δ-TiH2 (space group Fm-3m) | DFT-PBEsol | V/N 7.0 Å³/atom [experiment: volume 7.25 Å³/atom (diffraction)]
Nb3Sb (space group Pm-3n) | DFT-r2SCAN | V/N 18.4 Å³/atom [experiment: volume 18.24 Å³/atom (diffraction)]
bcc niobium metal | DFT (LDA) | V/N 17.0 Å³/atom [experiment: volume 18.07 Å³/atom (diffraction)]
cubic Zr3InN4 (space group Pm-3m, #221) | PET-OMAD-S (machine-learned potential) | V/N 12.1 Å³/atom
tetragonal LiAgCl2 (space group P4/mmm, #123) | DFT-PBEsol | V/N 19.0 Å³/atom
trigonal AgNi (space group P-3m1, #164) | DFT-PBEsol | V/N 13.7 Å³/atom
delafossite AgRhO2 | DFT-PBEsol | V/N 12.5 Å³/atom
rock salt lead sulphide | DFT-PBE | V/N 27.0 Å³/atom [experiment: volume 25.98 Å³/atom (200 K, diffraction)]
zinc blende gallium(III) antimonide (space group F-43m, #216) | DFT-PBE | V/N 29.9 Å³/atom
tetragonal MgPbSe2 (space group P4/mmm, #123) | RPBE | V/N 26.9 Å³/atom
monoclinic CdHg3S4 (space group Cm, #8) | PET-OMAD-S (machine-learned potential) | V/N 25.2 Å³/atom
AlB2-type yttrium diboride, +2% strain applied along the [11-20] axis | DFT-PBEsol | V/N 12.0 Å³/atom [experiment: unstrained YB2 (P6/mmm): volume 11.98 Å³/atom (diffraction)]
tetragonal RhCuTi2 (space group P4/mmm, #123) | DFT-PBEsol | V/N 14.2 Å³/atom
rock salt barium monoxide | DFT (LDA) | V/N 20.3 Å³/atom
orthorhombic PtRu3 (space group Pmmm, #47) | PET-MAD-S 1.6 (machine-learned potential) | V/N 13.9 Å³/atom
orthorhombic MoAg (space group Pmma, #51) | PET-OMAD-S (machine-learned potential) | V/N 15.8 Å³/atom